Sb5O6(PO4) [P212121] was studied in r2SCAN, where its effective longitudinal optical phonon frequency equals 44 meV.

Within r2SCAN and r2SCAN+rVV10, Ag2(NH3)4SO4 [P-421c] is found to have a highest polar LO phonon frequency of 3444 1/cm.

Within HSE06, chalcopyrite zinc germanium nitride is found to have a high-frequency relative permittivity of 5.23, a refractive index of 2.29, a birefringence δ of 0.009, a reflectivity below the band gap of 0.153 and an electronic polarizability αe of 6.32 Å³ per formula unit. In the lab, ZnGeN2 (alloy, P63mc) shows a refractive index of 2.35 (film, at 632.8 nm, rutile prism coupling).

Within r2SCAN, AlCuS₄Sn [Imma] (temperature: 600 K) is found to have a cutoff frequency for 50% of the phonon heat transport of 45 1/cm and a cutoff frequency for 90% of the phonon heat transport of 137 1/cm.

Electrons in O₄PdZn₂ [Imma] was studied in r2SCAN with spin–orbit coupling (remark: The undoped crystal's own electrons and holes change the coefficient by 10 μV/K or more up to 10¹⁸ per cm³ at 300 K, up to 10¹⁹ at 600 K and up to 10²⁰ at 900 K, and the second set's often at heavier doping and lower temperature too. Those values hang on the gap, and on giving electrons and holes the same relaxation time. r2SCAN usually makes a gap too narrow. HSE06 gives these bands a gap of 1.53 eV), where its thermoelectric power (TEP) at 600 K with doping of 1e+18 per cubic centimetre equals -186 uV/K, its thermoelectric power (TEP) at 600 K with doping of 1e+19 per cubic centimetre equals -280 uV/K, its thermoelectric power (TEP) at 600 K with doping of 1e+20 per cubic centimetre equals -255 uV/K and its thermoelectric power (TEP) at 600 K with doping of 1e+21 per cubic centimetre equals -123 uV/K.

Cd₂HgTe₃ [Cc] was studied in r2SCAN+rVV10, where its formation energy relative to the convex hull equals 4 meV atom⁻¹, its cohesion energy equals 2.21 eV per atom, its ρ_calc equals 6.46 g cm⁻³ and its DFT+SOC formation energy equals -0.395 eV per atom.

Within r2SCAN with spin–orbit coupling, holes in YSc3O6 [P21/m] is found to have a thermoelectric power (TEP) at 900 K with doping of 1e+18 per cubic centimetre of 690 uV/K, a thermoelectric power (TEP) at 900 K with doping of 1e+19 per cubic centimetre of 492 uV/K, a thermoelectric power (TEP) at 900 K with doping of 1e+20 per cubic centimetre of 295 uV/K and a thermoelectric power (TEP) at 900 K with doping of 1e+21 per cubic centimetre of 109 uV/K.

Within r2SCAN, B2 AgMg is found to have an electron–phonon mass-enhancement parameter λ of 0.24, a relative contribution of the three lowest phonon branches to λ of 67 %, a SC transition temperature (Tc) of 0.00 K, an anisotropic Tc of 0.00 K, a renormalized Sommerfeld coefficient γ0(1 + λep) of 1.6 mJ/(K² mol of formula units) and a total density of states at EF (spin up + spin down) of 0.27 per eV per atom.

Within PBEsol, B₂Mn₃ [P4/mbm] is found to have an a-axis resistivity at 300 K of 36 μΩ-cm and an electrical resistivity along the c axis at 300 K of 85 μΩ-cm.

Al₃CrMg₂S₈ [R-3m] was studied in r2SCAN, where its phonon free energy at 50 K equals 50 meV atom⁻¹, its phonon free energy at 100 K equals 48 meV atom⁻¹, its phonon free energy at 200 K equals 38 meV atom⁻¹, its phonon free energy at 298 K equals 19 meV atom⁻¹, its phonon free energy at 600 K equals -79 meV atom⁻¹ and its phonon free energy at 1000 K equals -266 meV atom⁻¹.

BiCrSe₃ [P2₁/m] (temperature: 300 K) was studied in r2SCAN+rVV10, where its intragrain lattice thermal conductivity along a for a grain size of 100 nm equals 2.4 W/(m K), its lattice thermal conductivity κL of an individual 100 nm crystallite along the b axis equals 4.3 W/(m K) and its grain-interior phonon thermal conductivity parallel to c at 100 nm grain size equals 0.37 W/(m K).

Within r2SCAN+U, the O 1s core level of Gd₂Mo₂O₇ [I4₁/a] is found to have a binding energy with respect to the top of the valence band of 529.35 eV.